Simulation summary

| Compound | Symmetry | System | Method | Theoretical band gap [eV] | experiment |
|---|---|---|---|---|---|
| ZrHfBr4Cl2 | C2/m | - | rVV10 | 0.00 | - |
| zinc-blende CdS | F-43m | - | revPBE | 1.11 | band gap = 2.5 eV (β, zincblende) |
| low quartz (silica) | - | (0001) surface plane, 5.5 Å film | HSE06@PBE | 5.43 | bulk SiO2 (quartz, P3121): band gap = 9.0 eV (approximate) |
| (0001)-oriented hexagonal Sn2Mo surface | P6_222 | 4.9 Å film | HSEsol | 0.00 | - |
| In2S3 | R-3m | sheet, 1 layer | HSE06 | 1.94 | bulk In2S3 (beta, tetragonal, I41/amd): band gap = 2.0 eV (single crystal, optical absorption) |
| titanium dioxide(B) | - | (100) surface plane, 17.3 Å film | HSE06 | 4.48 | TiO2 (TiO2 (B), C2/m): band gap = 3.0 eV (n-type) |
| InGaPAs | R3m | (11-20) surface, 6.2 Å film | HSE06@PBE | 1.11 | - |
| triclinic WNbTa2O8 | P-1 | - | PBEsol | 0.00 | - |
| tetragonal hafnium oxide (HfO2) | P4_2/nmc | (100) surface plane, 16.2 Å film | HSE06@PBE | 5.47 | bulk HfO2 (phase not stated): band gap = 5.8 eV (approximate value) |
| KO3Cl | - | (010) film, about 11 Å thick, with S for the outermost O | HSE06 | 4.71 | - |
| WMoS2Se2 | Pm | sheet, 3 layers | HSE06@PBE | 1.52 | WMoS2Se2 (alloy, P63/mmc): optical gap = 1.74 eV (nanostructure, UV-Vis absorbance) |
| rhombohedral SnHfCd2O6 | R3 | - | AM05 | 2.01 | - |
| (10-11)-oriented ilmenite lithium niobate surface | - | 4.3 Å film | rev-vdW-DF2 | 3.13 | LiNbO3 (R3c): optical gap = 3.9 eV (single crystal, 298 K, approximate, absorption edge near 320 nm, undoped, unreduced) |
| rhombohedral SnSb2Te4 | R-3m | sheet, 2 layers | LAK | 0.50 | - |
| (001)-oriented pyrite-type rhodium ditelluride surface | - | 9.6 Å film | PBEsol | 0.00 | bulk RhTe2 (pyrite type, Pa-3): band gap = 0 eV (a metal, no gap) |
| pyrochlore yttrium hafnate | - | - | PBE | 3.32 | - |